Q: What does DFT (r2SCAN) give for Nd2Rh3Ge5 (No. 72)?
A: The average volume per atom is 18 Å3/atom.
When Nd2Rh3Ge5 (C2/c) is measured, the volume is 18.14 Å³/atom (diffraction).

Q: What does DFT (r2SCAN) give for ScMg2Ni (No. 63)?
A: The theoretical energy band gap is 0.0 eV.

Task: estimate the DFT (r2SCAN) result for CaMg3Pd2 (No. 191).
Answer: elastic shear modulus 30.3 GPa, Young's modulus of elasticity 77.9 GPa, Poisson's ratio (μ) 0.28, mass per unit volume 4.33 g/cc, inverse volume compressibility 58.7 GPa and A^U 0.21

Q: What does DFT (r2SCAN) give for hydroxylborite (Mg3(BO3)(OH)3)?
A: The principal EFG component Vzz at the Mg site is 0.70 ×10²¹ V/m², the (Vxx − Vyy)/Vzz at the Mg site is 0.23, the absolute value of the nuclear quadrupole coupling constant of magnesium is 3.38 MHz, the highest pure quadrupole resonance frequency of magnesium is 1.00 MHz, the principal EFG component Vzz at the H site is 4.55 ×10²¹ V/m² and the (Vxx − Vyy)/Vzz at the H site is 0.00.

Task: estimate the DFT (r2SCAN) result for Cr2VS4 (C2/m).
Answer: bulk modulus B 80 GPa

Task: estimate the r2SCAN+rVV10 result for Sb-121 Moessbauer spectrometry of (H3O)SbF6 (No. 199).
Answer: chemical isomer shift of antimony with respect to InSb 10.08 mm/s, Mössbauer quadrupole coupling of antimony -0.37 mm/s, principal EFG component Vzz at the Sb site 0.84 ×10²¹ V/m² and (Vxx − Vyy)/Vzz at the Sb site 0.00

Q: What does r2SCAN shifted to the HSE06 gap + spin-orbit coupling give for Bi3ZrNbO9 (No. 4)?
A: The refractive index at 589 nm approximately along c* is 2.39, the refractive index along the b axis at 589 nm is 2.42 and the refractive index at 589 nm for light polarized at 3° to a is 2.45.

Task: estimate the r2SCAN+rVV10 result for Fr3P2 (No. 15).
Answer: plasma energy ħω_p 0.99 eV, vF,rms 1.80 ×10⁵ m/s, ρ0λ product 99.7 ×10⁻¹⁶ Ω m², minimum plasma frequency 0.78 eV, Drude plasma energy (maximum over directions) 1.31 eV and ρλ product along the best axis 62.7 ×10⁻¹⁶ Ω m²

Q: What does DFT (r2SCAN) give for Ca2YNpN4 (P2/m)?
A: The nearest-neighbour bond length d(Np–N) is 2.15 Å, the nearest-neighbour bond length d(Y–N) is 2.37 Å and the nearest-neighbour bond length d(Ca–N) is 2.47 Å.

Q: What does r2SCAN shifted to the HSE06 gap give for Hf15SiO32 (No. 1)?
A: The E_onset (direct absorption, α = 1/μm) is 6.39 eV, the theoretical E_onset − Eg is 0.33 eV, the E_onset (direct absorption, α = 10/μm) is 6.78 eV, the direct absorption coefficient at 589 nm is 0.00 per μm and the ideal PCE at 0.5 μm absorber thickness (direct transitions only) is 0.0 %.

Q: What does DFT (r2SCAN) give for Cu2Au3 (No. 139)?
A: The Cu 3d orbital occupancy per atom is 9.8, the barycentre of the filled part of the Cu 3d band referenced to the Fermi energy is -2.53 eV, the Au 5d orbital occupancy per atom is 9.8 and the barycentre of the filled part of the Au 5d band referenced to the Fermi energy is -4.68 eV.

Q: What does DFT (r2SCAN) give for ThNi (No. 62)?
A: The Re(ε) at 633 nm is -6.1 and the imaginary part of the dielectric constant at a wavelength of 633 nm is 24.